Benchmark for C20H14CuO10 (P-1)

Volume. Calculations give 9.1 Å³/atom with r2SCAN+rVV10. Experiment gives 9.48 Å³/atom (293 K, diffraction).